How well do first-principles methods describe C8H12N2S2Zn2 (Cmc21)?

Volume
- calculated, r²SCAN+rVV10: 9.45 Å³/atom
- expt.: 9.79 Å³/atom (293 K, diffraction)